Si2ClF7 (R3m) by r2SCAN+D4 → V/N 18 Å3/atom
CsAl2Cl7 (C2) by r2SCAN+rVV10 → V/N 28 Å3/atom
Li₃Sn (Fm-3m) by PBE → V/N 18 Å3/atom
ZrIrGa (P-62m) by PBE → V/N 17 Å3/atom
KCu3As2 (R-3m) by HSE06+D3 → V/N 18 Å3/atom
Cu₃BS₃ (Cmc2₁) by PBE → V/N 15 Å3/atom
NiO2 (R-3m) by r2SCAN+rVV10 → V/N 10 Å3/atom
AuTe₂I (Pmma) by r²SCAN → V/N 32 Å3/atom [expt.: volume 30.24 Å³/atom (diffraction)]